Calculated properties

MACE-MPA-0 (machine-learned potential) gives AlScO3 in P3m1 (at 4.5 GPa) a volume of 11 Å^3/atom. When AlScO3 (Pnma) at ambient pressure is measured, the volume is 9.30 Å³/atom (293 K, diffraction).
DFT (r2SCAN) predicts that Re3MoO12 in P4/mmm has a volume of 13 Å^3/atom.
MACE-MPA-0 (machine-learned potential) predicts that ordered Mg0.5Zn0.5S0.75Se0.25 in P3m1 (under biaxial strain of +1.6% in the (10-10) plane) has a volume of 23 Å^3/atom.
rigid-ion Morse (force field) gives Ba3Sn2O7 in I4/mmm a volume of 15 Å^3/atom.
DFT-PBEsol gives Ag2AuSn intermetallic in P3m1 (under biaxial strain of +1.5% in the (0001) plane) a volume of 19 Å^3/atom.
PET-OMat-S (machine-learned potential) predicts that ordered Ba0.5Sr0.25Ca0.25TiO3 in I4/mmm (under biaxial strain of +1% in the (110) plane) has a volume of 13 Å^3/atom.
DFT-PBEsol gives fcc Pd (6 GPa) a volume of 14 Å^3/atom. Measurements on Pd (Fm-3m) at ambient pressure find a volume of 14.71 Å³/atom (diffraction).
GFN1-xTB (tight binding) predicts that Co3NiSi8 in C2/m (-1.5% biaxial strain in the (100) plane) has a volume of 14 Å^3/atom.
PET-OMat-S (machine-learned potential) predicts that EuZnSiSe4 in Ama2 has a volume of 27 Å^3/atom.
EAM (force field) predicts that Ni3Cu intermetallic in Cmmm has a volume of 11 Å^3/atom.
DFT (r2SCAN) predicts that zirconium tungsten carbide (ZrWC2) in P-6m2 (under biaxial strain of +2% in the (0001) plane) has a volume of 12 Å^3/atom.
PET-OMat-S (machine-learned potential) predicts that In5B2N7 in R3m has a volume of 13 Å^3/atom.